| crystal | space group | case | theory | remark | result | measured |
|---|---|---|---|---|---|---|
| In2Ga2Te3Se | - | sheet | HSE06 hybrid DFT | doubtful: it includes the strain energy of another functional's geometry | alloy formation energy referenced to the corresponding InGaSe2 and InGaTe2 sheets -3.435 meV per atom | - |
| hafnium diboride | P-3m1, trigonal | La_{Hf} defect, 1 in every 18 substituted | DFT (PBEsol) | - | density of states within about 0.4 eV of the Fermi energy 0.074 states/eV per atom | - |
| 2H-tungsten diselenide | - | neutral V_{Se} defect, 24-atom supercell | HSE06 hybrid DFT | - | calculated largest eigenvalue gap in the neighborhood of the Fermi level 1.038 eV; calculated electronic gap between occupied and empty levels 1.038 eV | WSe2 (P63/mmc): band gap = 1.2 eV (n-type) |
| Sr-åkermanite (strontium magnesium disilicate) | P-421m, tetragonal | - | LAK | - | calculated energy band gap 5.23 eV | optical gap = 7.0 eV (roughly, between 10 K and room temperature, from the excitation spectra of Eu²⁺) |
| GeSiTi (010) surface | Fdd2, orthorhombic | 4.3-Å-thick slab | r2SCAN meta-GGA | - | workfunction 4.18 eV | - |
| Zr2NbCN2 | Imm2 | - | DFT (PBEsol) | - | density of states within about 0.2 eV of the Fermi energy 0.329 states/eV per atom | - |
| CoMnNi6 | P4/mmm, tetragonal | - | PET-OMat-S (machine-learned potential) | - | Hill shear modulus 91.13 GPa; aggregate Young's modulus Y (VRH) 234.1 GPa; elastic stiffness c11 253.1 GPa; elastic stiffness c12 144.7 GPa; elastic stiffness c13 145.2 GPa; elastic stiffness c33 251.9 GPa | - |
| Ba2SrCaTi4O12 | I4/mmm | - | DFT (PBEsol) | doubtful | harmonic mean of the directional hole effective masses 1.105 m_0 | - |
| yttrium monochloride | R-3m, rhombohedral | nanosheet, N = 2 layers | DFT-LDA | - | workfunction 5.05 eV | - |
| ilmenite-type zinc metatitanate (10-11) surface | - | 8.4-Å-thick slab | MACE-MPA-0 (machine-learned potential) | - | γ_surf 0.93 J/m² | - |
| t-selenium | - | neutral O_{i} defect, 27-atom supercell | HSE06@PBE | - | calculated largest eigenvalue gap in the neighborhood of the Fermi level 1.744 eV; calculated electronic gap between occupied and empty levels 1.744 eV | undoped Se (hexagonal, P3121): band gap = 1.74 eV (300 K, direct) |
| ordered Cd0.5Zn0.5Se | P3m1, trigonal | - | DFT (PBE) | - | a 4.199 Å; cell parameter along the c axis 6.936 Å | - |
| ordered MoS0.5Se1.5 | Pmn21, orthorhombic | - | GLLB-SC | - | calculated energy band gap 1.14 eV | - |
| Bi2Te2Se | R-3m | sheet, 1 layer | revPBE+D3 | - | ionisation energy 5.35 eV | - |
| ordered Sn0.25Ge0.75 | P3m1, trigonal | neutral V_{Ge} defect (next to 4 Ge), Ge-rich limit, 36-atom supercell | DFT (PBEsol) | - | E_f 0.97 eV | - |
| YNi2B2C | I4/mmm | (100) surface, 3.5 Å film | DFT (PBE) | - | workfunction 4.30 eV | - |
| In2N7Sc5 | C2/m, monoclinic | neutral V_{Sc} defect (site 2 of 3), relative to the pure elements, supercell of 42 atoms | r2SCAN meta-GGA | doubtful | E_f 9.87 eV | - |
| cubic potassium manganese trifluoride | - | - | PBE+U | not the ground state | largest atomic spin magnetic moment 4.472 μB | ordered moment = 5.1 μB (perovskite, for Mn, neutron diffraction) |
| ordered VSe0.5S0.5 (100) surface | Pmmn, orthorhombic | 8.0-Å-thick slab | DFT (PBEsol) | - | density of states within about 0.2 eV of the Fermi energy 1.091 states/eV per atom | - |
| ordered Ge0.7Si0.3 | R3m, rhombohedral | neutral V_{Ge} defect (site 3 of 7), Ge-rich limit, 30-atom supercell | r2SCAN meta-GGA | doubtful: it includes the strain energy of another functional's geometry | E_f 2.97 eV | - |
| AlNb (11-20) surface | P-6m2, hexagonal | 7.3-Å-thick slab | DFT (PBE) | - | avg. NN distance r_NN 2.763 Å; slab thickness d between the centres of the outermost atoms 5.639 Å; min. internuclear distance 2.709 Å | - |
| HgZn2SeTe2 | P3m1 | (11-20) surface, 4.3 Å film | DFT (PBEsol) | - | ionisation energy 5.41 eV | - |
| wurtzite Si0.5Ge0.5 (11-20) surface | P63mc, hexagonal | 9.8 Å thick hydrogen-passivated film | RPBE | - | ionisation energy 4.53 eV | - |
| TiO2 | P3121 | - | DFT (PBE) | - | calculated energy band gap 3.40 eV | TiO2 (anatase, I41/amd): band gap = 3.2 eV (bulk value) |
| C3Ge3Si4Sn2 | Pmm2, orthorhombic | neutral C_{Sn} defect, 24-atom supercell | DFT (PBEsol) | - | density of states within about 0.4 eV of the Fermi energy 0.108 states/eV per atom | - |
| Sn5S7Se3 | Cm | - | PET-OMAD-S+D3(BJ) (machine-learned potential) | - | formation energy -0.52 eV/atom | - |
| α-CsCl | Pm-3m | (110) surface, 11.5 Å film | HSE06@PBE | - | calculated lowest direct band-gap energy E_dir 5.656 eV | bulk CsCl (Pm-3m): band gap = 8.2 eV |
| ordered Ga0.5Al0.5As0.5Sb0.5 (11-20) surface | P3m1, trigonal | 6.2-Å-thick slab | DFT (PBE) | doubtful: it includes the strain energy of another functional's geometry | γ_surf 0.47 J/m² | - |
| potassium auride oxide | Pm-3m, cubic | - | DFT (PBEsol) | - | formation energy -0.69 eV/atom | - |
| rocksalt cesium bromide | Fm-3m, cubic | - | DFT-LDA | - | atomic volume 43.3 Å³/atom | - |
| ordered PbHf0.5Ti0.5O3 | I4/m, tetragonal | - | DFT (PBEsol) | - | formation energy -2.46 eV/atom | - |
| Si6TaVZr | P2, monoclinic | - | r2SCAN meta-GGA | - | average distance from Ta to its 10 nearest neighbors 2.710 Å; average distance from V to its 10 nearest neighbors 2.676 Å | - |